{"formula": "tetragonal CaPbTi₂O₆", "sg": "P4/mmm", "xc": "AM05", "calculated energy gap [eV]": 1.87}
{"formula": "Ge2SiN4", "sg": "Pm", "xc": "HSE06", "calculated energy gap [eV]": 4.73}
{"formula": "monoclinic CoCu", "sg": "P2/m", "xc": "PBEsol", "calculated energy gap [eV]": 0.00}
{"formula": "tetragonal WNbC₂", "sg": "P4/mmm", "xc": "PBE", "calculated energy gap [eV]": 0.00}
{"formula": "demicheleite-(Cl) (bismuth sulfochloride)", "xc": "GW (G₀W₀@PBE)", "remark": "doubtful: the step to a band edge, which was taken from another method's bands, may not hold here", "calculated energy gap [eV]": 2.50, "measured": "band gap 1.9 eV (powder)"}
{"formula": "SnPbHf2O6", "sg": "Amm2", "xc": "HSE06@PBE", "calculated energy gap [eV]": 3.28}
{"formula": "Mg10TlIn", "sg": "C2", "case": "-3.6% biaxial strain in the (001) plane", "xc": "PBE", "calculated energy gap [eV]": 0.00}
{"formula": "orthorhombic In₈SeSTe₆", "sg": "Cmm2", "case": "under an applied pressure of 3 GPa", "xc": "HSE03", "remark": "doubtful: the step to a band edge, which was taken from another method's bands, may not hold here", "calculated energy gap [eV]": 0.00}
{"formula": "orthorhombic ThAu", "sg": "Cmcm", "xc": "LDA+SOC", "calculated energy gap [eV]": 0.00}
{"formula": "orthorhombic W₃MoO₁₂", "sg": "Pmm2", "case": "under biaxial strain of +1.6% in the (001) plane, other dimensions fixed", "xc": "HSE06", "calculated energy gap [eV]": 1.39}
{"formula": "willemite-II silicon nitride", "xc": "PW91", "calculated energy gap [eV]": 4.12, "measured": "Si3N4 (amorphous): band gap 5.0 eV (approximate value)"}
{"formula": "orthorhombic zirconium diphosphide (ZrP₂)", "sg": "Pnma", "case": "ε_[010] = +2%, uniaxial", "xc": "PBE", "calculated energy gap [eV]": 0.00}
{"formula": "tetragonal BaCrSb₂", "sg": "I4/mmm", "case": "+1.5% [001] uniaxial strain, lateral dimensions fixed", "xc": "PBE", "calculated energy gap [eV]": 0.00}
{"formula": "tetragonal RbNaLi₂Cl₆", "sg": "P4/mmm", "case": "under an applied pressure of 4.5 GPa", "xc": "vdW-DF2", "calculated energy gap [eV]": 0.00}
{"formula": "trigonal In₄AlBN₆", "sg": "P3m1", "xc": "r2SCAN0", "calculated energy gap [eV]": 2.03}
{"formula": "Ta2O5", "sg": "Pmmn", "case": "-1.5% uniaxial strain along [010]", "xc": "HSE06@PBE", "calculated energy gap [eV]": 4.20, "measured": "unstrained Ta2O5 (phase not stated): band gap 3.9 eV"}
{"formula": "hexagonal CsRbMg₂Cl₆", "sg": "P6̄m2", "case": "under biaxial strain of -3% in the (0001) plane, other dimensions fixed", "xc": "PBE0@PBE", "calculated energy gap [eV]": 7.25}
{"formula": "orthorhombic BaI2", "sg": "Pnma", "case": "+0.75% uniaxial strain along [100]", "xc": "PBE0", "calculated energy gap [eV]": 5.16}
{"formula": "monoclinic TaNbN₂", "sg": "C2/m", "case": "under an applied pressure of 6 GPa", "xc": "PBEsol", "calculated energy gap [eV]": 0.00}
{"formula": "trigonal LaSbIn₂O₆", "sg": "P3̄m1", "xc": "HSE06@PBE", "calculated energy gap [eV]": 1.68}
{"formula": "hexagonal Ge₃Sn₃N₈", "sg": "P6̄", "case": "(0001)-plane biaxial strain: -1.2%", "xc": "HSE06@PBE", "calculated energy gap [eV]": 1.85}
{"formula": "tetragonal CdSnO₂", "sg": "P4/nmm", "case": "at the lattice parameters of MgSnO₂", "xc": "PBE+D3(BJ)", "calculated energy gap [eV]": 0.62}
{"formula": "TaNbAsP", "sg": "Imm2", "xc": "BLYP", "calculated energy gap [eV]": 0.00}
{"formula": "rhombohedral Cd₂SeTe", "sg": "R3m", "case": "(0001)-plane biaxial strain: +2%", "xc": "HSE06@PBE", "calculated energy gap [eV]": 0.77}
{"formula": "monoclinic Pb₆SSe₂Te₃", "sg": "C2", "case": "(100)-plane biaxial strain: +1.6%", "xc": "PBE", "calculated energy gap [eV]": 0.51}
{"formula": "Al2PSb", "sg": "R3m", "case": "+1.6% biaxial strain in the (0001) plane, other dimensions held", "xc": "HSE06", "calculated energy gap [eV]": 1.01}
{"formula": "hexagonal MoSSe", "sg": "P6̄m2", "case": "(0001)-plane biaxial strain: +0.8%", "xc": "LDA", "calculated energy gap [eV]": 0.49, "measured": "MoSSe (P3m1): optical gap 1.78 eV (film, 1 layer, 0 K, photoluminescence of the neutral exciton)"}
{"formula": "trigonal Al₄TeSe₂S", "sg": "P3m1", "xc": "HSE06@PBE", "calculated energy gap [eV]": 1.30}
{"formula": "monoclinic AlB₂N₃", "sg": "Cm", "xc": "HSE06@PBE", "calculated energy gap [eV]": 3.62}
{"formula": "monoclinic WMo₇Ir₅Pt₃", "sg": "Pm", "case": "+2% [001] uniaxial strain, lateral dimensions fixed", "xc": "PBEsol", "calculated energy gap [eV]": 0.00}
{"formula": "orthorhombic lithium niobate (LiNbO₃)", "sg": "Pna2₁", "case": "(001)-plane biaxial strain: -1.2%", "xc": "HSE06@PBE", "calculated energy gap [eV]": 5.23, "measured": "unstrained LiNbO3 (R3c): optical gap 3.91 eV (UV absorption edge at an absorption coefficient of 20 cm-1)"}
{"formula": "tin diselenide (SnSe₂)", "case": "2D form, in-plane strain: +1.5%, biaxial", "xc": "HSE06", "calculated energy gap [eV]": 1.53}